Calculated properties

1. monazite LaPO4: PET-OMat, Reuss's bound at 300 K, on a structure that the potential relaxed and DFT didn't bulk modulus B 94 GPa; vs observed: bulk modulus = 99 GPa (monazite)
2. fluorite CaF2: revPBE low-frequency dielectric constant 9.9; vs observed: static permittivity = 6.8 (at 300 K, by the method of substitution, on single crystals)
3. B6P (space group R-3m, no. 166): r2SCAN-L a-axis lattice constant 5.980 Å, lattice parameter c 11.831 Å; vs observed: a = 5.984, c = 11.85 Å (boron carbide type, 300 K, X-ray diffraction)
4. Bi7O5F11 (space group C2, no. 5), on the r2SCAN structure: DD-RSH-CAM with spin-orbit coupling theoretical VBM–CBM gap 5.98 eV; vs observed: band gap = 4.05 eV (UV-vis diffuse reflectance)
5. CuP2 (space group P21/c, no. 14): r2SCAN a-axis lattice constant 5.772 Å, b 4.796 Å, lattice parameter c 7.513 Å, unit cell parameter beta 112.51 deg; vs observed: a = 5.8, b = 4.806, c = 7.526 Å (X-ray diffraction, on the paper's own axes)
6. Li2CdGeS4 (space group Pmn21): optB88-vdW V/N 21.4 A^3/atom; vs observed: volume = 21.10 Å³/atom (296 K, diffraction)
7. chalcopyrite CuAlSe2 (space group I-42d): PBE+D3 a-axis lattice constant 5.570 Å, lattice parameter c 11.018 Å; vs observed: a = 5.6, c = 10.9 Å (experimental value quoted from Hahn et al.)
8. CaCuP2O7 (space group P21/c, no. 14): r2SCAN+U heat of formation -2.52 eV per atom
9. chalcopyrite ZnGeP2 (space group I-42d): PBE+D3 heat of formation -0.21 eV per atom; vs observed: formation enthalpy = -96.7 kJ/mol
10. InBr (space group Cmcm, no. 63): r2SCAN+D4 heat of formation -0.76 eV per atom; vs observed: formation enthalpy = -173.8 kJ/mol, or -0.9007 eV/atom (298 K)
11. rhombohedral Bi2Te3: PET-OMATPES (a learned potential that was trained on r2SCAN), at its own relaxed structure and not DFT's V/N 36.4 A^3/atom; vs observed: volume = 33.87 Å³/atom (diffraction)
12. cubic spinel CdCr2O4: PBE+D3 (remark: in its own antiferromagnetic order) magnetic moment per atom 0.00 μB per atom
13. zinc-blende HgSe (space group F-43m): RPBE transverse optical phonon frequency at the Γ point 98.2 cm⁻¹; vs observed: zone-centre TO phonon = 130 cm⁻¹ (zinc blende, 298 K, resonance Raman scattering)
14. C15 TaV2: vdW-DF-cx rigidity modulus μ of the isotropic aggregate 36.2 GPa, Young's modulus of a randomly oriented polycrystal 103 GPa, effective isotropic Poisson ratio 0.418, elastic constant C11 270 GPa, elastic constant C12 180 GPa, elastic constant C13 180 GPa; vs observed: shear modulus = 47.8 GPa (10 K, resonant ultrasound spectroscopy), Poisson's ratio = 0.375 (300 K, resonant ultrasound spectroscopy); TaV2 (alloy, Im-3m): Young's modulus = 143.8 GPa (295 K, resonant ultrasound spectroscopy)
15. K4Nb2S11 (space group Pca21, no. 29): r2SCAN V/N 26.4 A^3/atom; vs observed: volume = 25.87 Å³/atom (293 K, diffraction)
16. Ce3Ga3Ge2O10S3 (space group P-62c, no. 190): optB86b-vdW theoretical VBM–CBM gap 0.00 eV
17. GdPt (space group Pnma, no. 62): vdW-DF-cx heat of formation -1.21 eV per atom; vs observed: formation enthalpy = -218.6 kJ/mol (powder, direct synthesis calorimetry)
18. TiNiSb (space group F-43m, no. 216): HSEsol (remark: in its own antiferromagnetic order) magnetic moment per atom 0.00 μB per atom
19. tetragonal BiOBr: vdW-DF2 a-axis lattice constant 4.050 Å, lattice parameter c 8.704 Å; vs observed: a = 3.916, c = 8.077 Å (diffraction)
20. celestine (SrSO4) (space group Pnma, no. 62): r2SCAN+D3 theoretical VBM–CBM gap 7.08 eV
21. Mo5Ge3 (space group P63/mcm, no. 193): BEEF-vdW spin magnetic moment of Mo 0.00 μB
22. Ca(OH)2 (space group P-3m1, no. 164): HSEsol theoretical direct gap E_g^dir 5.97 eV
23. Ca2CuO3 (space group Immm): LDA theoretical VBM–CBM gap 0.00 eV; vs observed: band gap = 1.7 eV (electron spectroscopy)
24. hexagonal YAlO3 (space group P63/mmc): PBE a-axis lattice constant 3.479 Å, lattice parameter c 11.455 Å; vs observed: a = 3.678, c = 10.52 Å (hexagonal)
25. CoTiO3 (space group R-3), on the r2SCAN+U structure: G0W0 from HSE06 with spin-orbit coupling theoretical VBM–CBM gap 3.95 eV; vs observed: band gap = 2.28 eV
26. schreibersite (Fe3P): r2SCANh heat of formation -0.20 eV per atom; vs observed: formation enthalpy = -164 kJ/mol (298 K)
27. InF3 (space group R-3c, no. 167): PET-MAD (a learned potential that was trained on r2SCAN), at its own relaxed structure and not DFT's V/N 14.5 A^3/atom; vs observed: volume = 15.19 Å³/atom (diffraction)
28. Ti2GeC MAX phase: AM05 elastic constant C33 312 GPa, elastic constant C44 132 GPa, elastic constant C66 114 GPa
29. NbAu2 (space group P6/mmm): BEEF-vdW, with its ensemble's spread heat of formation -0.06 eV per atom
30. trirutile ZnSb2O6: r2SCAN0 heat of formation -1.63 eV per atom
31. Os (space group P63/mmc, no. 194): r2SCAN lattice parameter c 4.317 Å; vs observed: a = 2.735, c = 4.318 Å (hcp)
32. alpha-NaSbS2: r2SCANh theoretical VBM–CBM gap 1.72 eV; vs observed: band gap = 1.73 eV (monoclinic, powder, 300 K, UV-Vis diffuse reflectance)